| Compound | Case | Functional | Remark | Highest zone-center phonon [cm-1] | lab value |
|---|---|---|---|---|---|
| t-HfO$_2$ | biaxially strained by +2.25% in the (001) plane | PET-OMAD-S (machine-learned potential) | without LO-TO splitting | 630 | unstrained HfO2 (P21/c): highest zone-centre phonon 773 cm⁻¹ (Raman scattering) |
| α-CsPbBr$_3$ | +3.6% [001]/[110] shear strain | GGA-PBEsol | without LO-TO splitting | 94 | - |